Simulation summary

Calculations on B2 AgSc (Pm-3m, #221) with PET-OMat-S (machine-learned potential) yield a G_Hill of 23.00 GPa, an aggregate Young's modulus Y (VRH) of 62.74 GPa, a single-crystal elastic constant C11 of 89.70 GPa, a single-crystal elastic constant C12 of 70.57 GPa, a single-crystal elastic constant C44 of 40.80 GPa and an isotropic Poisson ratio (VRH) of 0.364.
Calculations on wurtzite CdSe with PBE+D3(BJ) yield a G_Hill of 13.26 GPa, an aggregate Young's modulus Y (VRH) of 36.58 GPa, a single-crystal elastic constant C11 of 68.49 GPa, a single-crystal elastic constant C12 of 43.93 GPa, a single-crystal elastic constant C13 of 36.96 GPa and a single-crystal elastic constant C33 of 79.92 GPa. Experiment gives it a shear modulus of 15.3 GPa, a Young's modulus of 42 GPa, a C11 of 74.1 GPa (hexagonal, single crystal, constant electric field), a C12 of 45.2 GPa (hexagonal, point group 6mm, single crystal), a C13 of 39.26 GPa (single crystal, 300 K) and a C33 of 84.3 GPa (hexagonal, single crystal, 298 K).
Calculations on VCoNiSi6 (I4mm, #107) with SevenNet-l3i5 (machine-learned potential) yield a G_Hill of 36.97 GPa, an aggregate Young's modulus Y (VRH) of 103.3 GPa, a single-crystal elastic constant C11 of 188.7 GPa, a single-crystal elastic constant C12 of 160.4 GPa, a single-crystal elastic constant C13 of 154.6 GPa and a single-crystal elastic constant C33 of 189.1 GPa.
Calculations on Co5AgCu2 (Pm) with EAM (force field) yield a G_Hill of 47.59 GPa and an aggregate Young's modulus Y (VRH) of 128.4 GPa.